Calculated properties

Compound & Symmetry & System & experiment & Theory & Remark & Result \\
\hline
SnNiCu$_2$O$_4$ & P2/m, No. 10 & - & - & PBEsol+SOC & - & largest spin moment on one atom 1.503 μB; largest orbital moment on one atom, in size 0.130 μB \\
TmAgTe2 & P-421m & - & - & HISS & - & largest spin moment on one atom 1.983 μB \\
Bi$_2$CuRuO$_6$ & R3, No. 146 & - & - & HSEsol & not the ground state & largest spin moment on one atom 1.642 μB \\
MoLi$_2$NaF$_6$ & R-3, No. 148 & +3% [0001] uniaxial strain, lateral dimensions fixed & - & PBEsol & - & largest spin moment on one atom 1.929 μB; energy relative to the unstrained cell 3.431 meV/atom; uniaxial stress, positive in tension 3.015 GPa \\
FeK$_2$GeTe$_4$ & I-42m, No. 121 & - & - & LDA & - & largest spin moment on one atom 2.975 μB \\
Ba2LaRuO6 & P-1 & at 16 GPa & Ba2LaRuO6 (P-1) at ambient pressure: ordered moment 1.96 μB (powder, for Ru, neutron diffraction) & AM05 & not the ground state & largest spin moment on one atom 1.846 μB \\
V$_3$Ba$_2$O$_9$ & P2$_1$, No. 4 & +1% (001) biaxial strain & - & r2SCAN+rVV10 & - & largest spin moment on one atom 0.767 μB; energy relative to the unstrained cell 1.131 meV/atom; mean in-plane stress, positive in tension 1.250 GPa \\
YTiBr2Cl4 & P1 & - & - & HSE06+D3(BJ) & - & largest spin moment on one atom 0.868 μB; energy of mixing from YBrCl2 and TiBrCl2 in the P1 structure 8.801 meV/atom \\